When the hexagonal KZnP(11-24) surface (No. 194) is calculated with r2SCAN, the E_surf is 0.52 J/m2. We ran r2SCAN on tapiolite FeTa2O6 and found that its cell volume per atom is 11.5 Å3/atom. When it is measured, the volume is 11.58 Å³/atom (diffraction). We ran HSE06 fit to orders, Monte Carlo on orthorhombic LiMnFeO4 (No. 74) (transition: Curie) and found that its T_C from J_ij fitted to HSE06 energies of spin configurations is 62 K. When the orthorhombic YMn2GeC(112) surface (No. 63) is calculated with r2SCAN, the E_vac − E_F is 4.10 eV. We ran r2SCAN on cubic Ag3(SeO4)F (No. 215) and found that its ΔH_f is -0.66 eV atom⁻¹. We ran r2SCAN on monoclinic LiHoW2O8 (No. 13) (remark: 4f moments left out) and found that its net spin moment is 0.00 Bohr magnetons per atom. When tetragonal Ta2Si (No. 140) is calculated with r2SCAN, the cell volume per atom is 16.0 Å3/atom. When the cubic HfMnFe4(100) surface (No. 216) is calculated with r2SCAN, the E_surf is 2.35 J/m2. We ran r2SCAN on orthorhombic NaMgVO4 (No. 63) and found that its ΔH_f is -2.66 eV atom⁻¹. We ran r2SCAN on orthorhombic Sc2FeRu2Rh3B2 (No. 55) and found that its net spin moment is 0.00 Bohr magnetons per atom. Measurements on Sc2FeRu2Rh3B2 (phase not stated) find a saturation moment per atom of 0.3 μB (4 K, at 2 T). We ran r2SCAN on the (100) surface of Al2SiTe (I-42d) and found that its E_surf is 0.80 J/m2. We ran AFQMC on cohesion (against r2SCAN) on orthorhombic K2SiN2 (No. 72) and found that its auxiliary-field quantum Monte Carlo correction to the cohesive energy is 0.03 eV atom⁻¹. When cubic KTl2ScF6 (No. 225) is calculated with r2SCAN, the calculated energy gap is 5.11 eV. When LiSrGe2 (Pnma) is calculated with r2SCAN, the ΔH_f is -0.61 eV atom⁻¹. We ran r2SCAN on the tetragonal Li2MnSiS4(100) surface (No. 82) and found that its E_surf is 0.66 J/m2. We ran r2SCAN on cubic Mn3AlC (No. 221) and found that its bulk modulus B is 117 GPa. We ran r2SCAN on V4Mo3Al (R3m) (remark: the magnetic order is undecided) and found that its max. atomic moment is 0.95 Bohr magnetons, its μ_0M is 0.07 T, its absolute DOS spin polarization at E_F is 2 % and its min(E_non-FM) − E_FM is 4 meV per magnetic atom. When the A15 Mo3Ir(211) surface is calculated with LDA, the E_surf is 3.26 J/m2. When olivine-type Mg2SnSe4 is calculated with r2SCAN+rVV10, the crystal density is 4.59 g cm⁻³, the decomposition energy ΔE_d (compound minus competing phases) is 11 meV/atom and the atomization energy per atom is 3.58 eV atom⁻¹. When Sr16V12O39 (P1) is calculated with r2SCAN+U, the cell volume per atom is 12.5 Å3/atom. We ran r2SCAN on Na3Ag8Pb (R3m) and found that its crystal density is 7.59 g cm⁻³, its decomposition energy ΔE_d (compound minus competing phases) is 31 meV/atom, its atomization energy per atom is 2.47 eV atom⁻¹ and its N(E_F) is 0.27 per eV per atom. When tetragonal Ba(PF6)2 (No. 115) is calculated with HSE06, the calculated direct gap E_g^dir is 10.10 eV. When the tetragonal BaCo2Ge2(105) surface (No. 139) (spin-restricted) is calculated with PBEsol, the E_vac − E_F is 3.06 eV. When 1T-ZrTe2 (No. 164) is calculated with r2SCAN+rVV10, the crystal density is 6.20 g cm⁻³, the atomization energy per atom is 4.72 eV atom⁻¹ and the N(E_F) is 0.199 per eV per atom. When it is measured, the density is 6.38 g/cm³ and the cohesive energy is 4.58 eV per atom (heats of formation).